DFT results

Formula	Space group	System	Functional	Remark	Result	measured
2H-TaTe2	P63/mmc	-	hybrid DFT (HSE06)	-	calculated Eg 0.3 eV	TaTe2 (C2/m): band gap = 0 eV (metallic, no gap)
orthorhombic Ni2Zr3Si3	Pnma	-	DFT (r2SCAN)	-	formation energy from the elements -0.8 eV atom⁻¹	-
LiAgGeF6	P-31c	-	hybrid DFT (HSE06)	-	volume per atom 14 A^3/atom	-
(110) orthorhombic BiAcO2Te surface	Cmcm	-	r2SCAN+rVV10	-	specific surface energy 0.7 J/m2	-
tetragonal Fe2YbGe2	I4/mmm	-	DFT (r2SCAN)	-	calculated Eg 0.0 eV	band gap = 0 eV (a metal, no gap)
cubic PtNi6Sb	Fm-3m	-	DFT (r2SCAN)	-	ρ_calc 11.28 g/cm3; E_hull (compound itself excluded from the hull) 48 meV atom⁻¹	-
cubic TaSc3C3	I4132	-	r2SCAN+rVV10	-	volume per atom 14 A^3/atom	-
(11-20) trigonal HgGeTe surface	P3m1	-	r2SCAN+rVV10	-	specific surface energy 0.4 J/m2	-
rhombohedral W3Y2O12	R-3c	interstitial Cu atom (Cu_i)	r2SCAN, against HSE06's band edges	-	defect donor level below the conduction band edge 1.13 eV; acceptor CTL w.r.t. VBM 5.35 eV; deepest defect transition level, from the nearer of the VBM and CBM 1.36 eV	-
orthorhombic perovskite HfSrO3	Pnma	-	DFT (r2SCAN)	-	formation energy from the elements -3.7 eV atom⁻¹	formation enthalpy = -426.26 kcal/mol, or -3.6969 eV/atom (298 K)
CaCu6O8	Fm-3m	-	DFT (r2SCAN)	-	volume per atom 13 A^3/atom	-
Cs2Sb2TeS3	P-1	-	r2SCAN+rVV10	-	bulk modulus 15 GPa	-
chalcopyrite AlCuSe2	I-42d	-	r2SCAN+rVV10	-	formation energy from the elements -0.7 eV atom⁻¹	-
monoclinic TiZr3Pb4O12	Pm	-	DFT (r2SCAN)	-	ρ_calc 7.84 g/cm3; E_hull (compound itself excluded from the hull) 31 meV atom⁻¹; cohesive energy per atom 6.02 eV atom⁻¹	-
tetragonal MnTa4Si3	I4/mcm	-	DFT (r2SCAN)	-	largest atom-resolved magnetic moment 2.81 Bohr magnetons; saturation magnetization 0.00 T; absolute DOS spin polarization at EF 0.00 %; energy gain of the FM state over the most stable alternative spin configuration -37 meV per magnetic atom	-
tetragonal Ta4RuTe4	P4/mcc	-	DFT (r2SCAN)	the magnetic order is undecided	net magnetization 0.0 Bohr magnetons per atom	-
hexagonal MoPo2	P63/mmc	-	r2SCAN+rVV10	-	volume per atom 28 A^3/atom	-
triclinic NaZn5V5O21S	P1	-	r2SCANh	-	calculated Eg 3.9 eV	-
trigonal WSeS	P31c	-	optB86b-vdW	-	sliding energy barrier 0.18 meV/Å²; sliding energy barrier (higher value if there are two interlayer gaps) 0.18 meV/Å²	-
cubic Ta4Ir4LaSr3Ba4O24	P-43m	-	DFT (r2SCAN)	-	volume per atom 13 A^3/atom	-
Ag8AuV7F48	C2/m	-	DFT (r2SCAN)	-	ρ_calc 4.04 g/cm3; E_hull (compound itself excluded from the hull) 14 meV atom⁻¹; cohesive energy per atom 3.96 eV atom⁻¹	-
(10-2) monoclinic Zr2PdN3 surface	P21/m	-	DFT (r2SCAN)	-	specific surface energy 1.4 J/m2	-
monoclinic Mg16Sr31Sb32	Cm	-	DFT (r2SCAN)	-	shear modulus μ 18 GPa; E-modulus 46 GPa	-
trigonal Zn14AgTlS16	P3m1	-	r2SCANh	-	volume per atom 20 A^3/atom	-
(110) orthorhombic MoSiO5 surface	Pnma	-	r2SCAN+U+rVV10	-	specific surface energy 0.6 J/m2	-
(10-12) hexagonal Mo5N3 surface	P63/mmc	-	DFT (r2SCAN)	-	WF 4.4 eV	-
SrWO4	I41/amd	(101) surface	r2SCAN+rVV10	-	specific surface energy 0.7 J/m2	-
trigonal Hf5Mg2B8	P-3m1	-	DFT (r2SCAN)	-	ρ_calc 9.20 g/cm3; cohesive energy per atom 6.49 eV atom⁻¹; D(EF) 0.166 per eV per atom	-
In3Te2	R-3m	-	r2SCAN+rVV10	-	formation energy from the elements -0.3 eV atom⁻¹	-
Ag3Au2Zn2	R-3m	(0001) surface	DFT (r2SCAN)	-	WF 4.8 eV	-
Ca2MnIn2As2Te2	P63/mmc	-	r2SCAN+rVV10	-	net magnetization 0.0 Bohr magnetons per atom	-
monoclinic Pt2Ni3Co	C2/m	-	DFT (r2SCAN)	-	ρ_calc 13.85 g/cm3; E_hull (compound itself excluded from the hull) 44 meV atom⁻¹; cohesive energy per atom 5.08 eV atom⁻¹; D(EF) 0.83 per eV per atom	-